Simulation summary

isotropic Eliashberg theory in PBEsol run on La2Pt3Si in Pmm2 finished: isotropic Eliashberg Tc = 1.5 K
isotropic Eliashberg theory in r2SCAN run on Ta13W3 in Amm2 finished: isotropic Eliashberg Tc = 4.9 K
Eliashberg theory (on r2SCAN's linear response, with PBEsol's spin-orbit correction) run on In4SbTe3 in Pm-3m, spin-orbit: if heavy finished: isotropic Eliashberg Tc = 0.9 K, anisotropic Eliashberg Tc (r2SCAN, with any spin-orbit correction) = 0.9 K, λep = 0.52, Allen-Dynes logarithmic average frequency ωln (r2SCAN, any SOC correction included) = 9.4 meV, linear specific heat coefficient γel (r2SCAN, incl. any SOC correction) = 9.39 mJ/(mol K²), clean-limit London penetration depth (r2SCAN, with any spin-orbit correction) = 40 nm [lab value: In4SbTe3 (NaCl type, Fm-3m): superconducting temperature = 1.5 K]
isotropic Eliashberg theory in r2SCAN run on Nb2O3 in C2/c finished: isotropic Eliashberg Tc = 0.0 K
Eliashberg theory (on r2SCAN's linear response, with PBEsol's spin-orbit correction) run on Au2Sb3 in P63/mmc, spin-orbit: if heavy finished: isotropic Eliashberg Tc = 3.2 K, anisotropic Eliashberg Tc (r2SCAN, with any spin-orbit correction) = 3.4 K, λep = 0.79, Allen-Dynes logarithmic average frequency ωln (r2SCAN, any SOC correction included) = 8.0 meV, linear specific heat coefficient γel (r2SCAN, incl. any SOC correction) = 8.20 mJ/(mol K²), clean-limit London penetration depth (r2SCAN, with any spin-orbit correction) = 47 nm
isotropic Eliashberg theory in r2SCAN run on CaNi6Si4 in P-6m2 finished: isotropic Eliashberg Tc = 0.0 K
isotropic Eliashberg theory in r2SCAN run on InNi2Tm2 in P4/mbm finished: isotropic Eliashberg Tc = 0.0 K
isotropic Eliashberg theory in PBEsol run on BNNb2 in Cmcm finished: isotropic Eliashberg Tc = 1.7 K
isotropic Eliashberg theory in PBEsol run on CuLaSb2 in P4/nmm finished: isotropic Eliashberg Tc = 0.2 K [lab value: superconducting temperature = 1 K (by resistivity, magnetisation and heat capacity, on a single crystal)]
isotropic Eliashberg theory in r2SCAN run on CoGe2 in Fm-3m finished: isotropic Eliashberg Tc = 1.9 K
isotropic Eliashberg theory in PBEsol run on Ag5Ga5Sr2 in Pmmm finished: isotropic Eliashberg Tc = 1.8 K
isotropic Eliashberg theory in r2SCAN run on GeNTi3 in Cmcm finished: isotropic Eliashberg Tc = 0.0 K